First-principles data

| formula | space group | case | functional | result | lab value |
|---|---|---|---|---|---|
| GeSiC2 | P-4m2, tetragonal | (100) plane strained biaxially by +2% | HSE06@PBE | calculated smallest direct gap 2.517 eV | - |
| Li2PdO2 | Immm | -1.5% uniaxial strain along [010] | LAK | volume 11 Å³ per atom | unstrained Li2PdO2 (Immm): volume = 10.41 Å³/atom (diffraction) |
| PbBa3Se4 | Pm-3m, cubic | - | DFT-PBEsol | volume 34 Å³ per atom | - |
| K4CdAs2 | R-3m | - | DFT-r2SCAN | calculated smallest direct gap 1.061 eV | - |